{"formula": "hexagonal Ti", "sg": "No. 191", "case": "+2.4% uniaxial deformation along [11̄00]", "xc": "GGA-PBEsol", "remark": "doubtful: the average over energy may be far from the value at the Fermi level itself, and can even change the other way", "density of states N(E) averaged over approximately EF ± 0.2 eV [states/eV per atom]": 1.004}
{"formula": "L10 TaIr", "case": "+0.5% uniaxial deformation along [100]", "xc": "r²SCAN", "volume [Å³/atom]": 16, "experimental value": "unstrained TaIr (Pmma): volume 15.47 Å³/atom (diffraction)"}